TiNiSi2 in P4/mmm; LAK; density of states within about 0.2 eV of the Fermi energy: 0.462 states/eV per atom; Fermi velocity averaged over the Fermi surface: 4.515 10⁵ m/s
monoclinic Au2CuSn3 in C2/m; MACE-MPA-0 (machine-learned potential); bulk modulus: 73 GPa
Mg4ZrSnO8 in P2/m, +3% biaxial strain in the (001) plane; DFT-PBEsol; mean atomic volume: 11.7 A^3/atom
ordered MoS1.5Se0.5, nanosheet; GFN1-xTB (tight binding); average two-dimensional elastic modulus E2D: 77.83 N/m
W2GeSi3 in Cm, +1% uniaxial strain along [001]; DFT-r2SCAN; mean atomic volume: 13.9 A^3/atom
orthorhombic TiO2 in Cmc21; DFT-PBE; mean atomic volume: 24.8 A^3/atom; vs experiment: TiO2 (P42/mnm): volume = 10.39 Å³/atom (300 K, diffraction)
orthorhombic Hg2Mn2N in Cmmm; DFT (LDA); magnetization M: 0.00 μB per atom
orthorhombic PdNiGe2 in Pmn21; DFT-PBEsol; mean atomic volume: 14.6 A^3/atom
CaMg2As2 in P-3m1, -0.8% biaxial strain in the (0001) plane; DFT-PBEsol; εs: 15.5
monoclinic MgSn3O4 in Cm; DFT-r2SCAN; harmonic average of the effective mass of holes over crystal directions: 1.177 m0
cubic Si in I-43m; HSE06@PBE; calculated lowest direct band-gap energy E_dir: 2.004 eV; vs experiment: Si (Fd-3m): smallest direct gap = 3.37 eV (298 K)
cubic ZnO in F-43m; PET-OMat-S (machine-learned potential) (remark: without LO-TO splitting); maximum zone-center phonon frequency (no LO-TO splitting): 361 cm^-1; vs experiment: ZnO (P63mc): highest zone-centre phonon = 552 cm⁻¹ (the silent B1 mode, at 10 K, by inelastic neutron scattering, on a single crystal)
hexagonal MoVS4 in P-6m2; r2SCAN+rVV10; magnetization M: 0.16 μB per atom
Mg2ZnO3 in P63mc; BLYP (remark: doubtful: it includes the strain energy of another functional's geometry); E − E(P3m1 order, 17% unlike pairs): -3.091 meV/atom
BN in P-6m2, +4.5% biaxial strain in the (0001) plane, other dimensions held; r2SCAN+rVV10; lowest q = 0 optical phonon frequency ν_opt (minus sign if imaginary): 63.83 cm^-1
tetragonal Pb2CuWO6 in I4/m, +1% strain applied along the [001] axis; PET-OMat-S (machine-learned potential); mean atomic volume: 13.4 A^3/atom
BaCa2F6 in P-3m1, P-3m1 order with 33% unlike pairs; DFT-PBEsol; length of lattice vector a: 4.035 Å; lattice constant c: 9.787 Å; mass per unit volume: 3.989 g/cm^3; average nearest-neighbor distance: 2.354 Å
MoReSe4, nanosheet, lattice fixed to that of MoReS4; DFT-PBE; average nearest-neighbor distance: 2.516 Å; distance between the outermost atomic planes: 3.692 Å; mean distance d_avg of the 3 nearest atoms from the Se site: 2.535 Å
monoclinic SnSi5Ge6 in Pm; DFT-PBE (remark: doubtful: the gap is so narrow that the bands may be inverted); harmonic average of the effective mass of holes over crystal directions: 0.101 m0
trigonal ordered W0.25Mo0.75SSe in P3m1, +2.4% isotropic strain within the (0001) plane; PBE+D3(BJ); length of lattice vector a: 3.289 Å; lattice constant c: 24.64 Å; mass per unit volume: 6.586 g/cm^3; average nearest-neighbor distance: 2.473 Å; shortest Mo–neighbor distance in the first coordination shell: 2.423 Å; maximum distance from Mo to its first-shell neighbors: 2.538 Å
hexagonal LiIO3 in P63, -2% isotropic strain within the (0001) plane; DFT-PBE; mean atomic volume: 13.4 A^3/atom; vs experiment: unstrained LiIO3 (P63): volume = 13.44 Å³/atom (diffraction)
rhombohedral ordered Mg0.5Cd0.5SnO3 in R3, at a pressure of 3 GPa; DFT-PBE; mean atomic volume: 12.3 A^3/atom
Ga5AlAs6 in P3m1, +2.4% biaxial strain in the (0001) plane; HSE06@PBE; calculated lowest direct band-gap energy E_dir: 0.823 eV
trigonal ordered WS1.5Te0.5 in P3m1; PBE+D3(BJ); formation energy: -0.68 eV/atom